First-principles data

1. ordered Sn0.25Si0.75O2 [C2], under an applied pressure of 3 GPa: GGA-PBEsol longest center-to-vertex distance in the Si coordination polyhedron 1.639 Å, volumetric change -16.34 %
2. hexagonal diamond Si [P6_3/mmc], -0.5% uniaxial strain parallel to [1-100]: PW91 (remark: without LO-TO splitting) highest-frequency Γ mode without LO–TO splitting 501 cm⁻¹ [measured: unstrained Si (4-layer polytype, P63/mmc): highest zone-centre phonon 516 cm⁻¹ (powder, Raman at room temperature)]
3. FePd2Pt [Fm-3m], under an applied pressure of 2 GPa: r²SCAN V/N 15 Å³/atom
4. alpha-Si3N4 [P31c], -1.6% biaxial strain in the (0001) plane: GGA-PBEsol static relative permittivity 8 [measured: unstrained Si3N4 (α, P31c): static permittivity 7.68 (CVD, at 35 GHz, density 3.15 g/cm3)]
5. CaHf2O7Sr2 [I4mm], under an applied pressure of 3 GPa: GGA-PBE directionally averaged hole effective mass (harmonic mean) 1.374 m_e
6. CSi [P3m1], (10-10) biaxial strain, ε = -3%: GFN1-xTB (tight binding) V/N 11 Å³/atom [measured: unstrained CSi (51-layer polytype, R3m): volume 10.34 Å³/atom (diffraction)]
7. Al4Co4Ga4Zr [I4/mmm]: GGA-PBE V/N 14 Å³/atom
8. CuIn2Sn [P-3m1]: SevenNet-0 (machine-learned potential) (remark: doubtful: it relaxed to a cell whose proportions differ from the given one's by over 8%) elastic stiffness constant C11 40.55 GPa, elastic stiffness constant C12 42.66 GPa, elastic stiffness constant C13 43.69 GPa, elastic stiffness constant C33 63.08 GPa, elastic stiffness constant C44 0.84 GPa
9. α-LiAlO2 [R-3m], +0.75% biaxial strain in the (0001) plane: GGA-PBEsol a-axis lattice constant 2.824 Å, c 14.16 Å, D_calc 3.357 g cm⁻³, nearest-neighbor distance averaged over all atoms 1.970 Å, shortest O–neighbor distance in the first coordination shell 1.923 Å, longest center-to-vertex distance in the O coordination polyhedron 2.111 Å [measured: unstrained LiAlO2 (α, NaHF2 type, R-3m): a = 2.801, c = 14.214 Å; unstrained LiAlO2 (α, R-3m): density 3.41 g/cm³]
10. Ge2N4SnZn [Cm]: HSE calculated band-gap energy 0.8 eV
11. Bi2NiRu [P-3m1]: vdW-DF-C09 calculated band-gap energy 0.0 eV
12. AlAs4In5P2 [Pm], (001) in-plane biaxial strain of -2.4%, no out-of-plane cell relaxation: PET-MAD-S 1.6 (machine-learned potential) strain energy 14.75 meV per atom, avg. in-plane stress (+ = tension) -3.902 GPa